| crystal | space group | system | method | volume [Å³/atom] | observed |
|---|---|---|---|---|---|
| rock-salt TaC | Fm-3m | +0.8% biaxial strain in the (001) plane | rVV10 | 11.5 | unstrained TaC (Fm-3m): volume 11.04 Å³/atom (diffraction) |
| TaNbWMo intermetallic | F-43m | +2.25% uniaxial strain along [001] | HISS | 16.7 | - |
| bismuth telluride (Bi2Te3) | Fdd2 | - | PBEsol | 34.2 | Bi2Te3 (R-3m): volume 33.95 Å³/atom (diffraction) |
| Pb2SnMgTe4 | R-3m | - | SevenNet-0 (machine-learned potential) | 32.4 | - |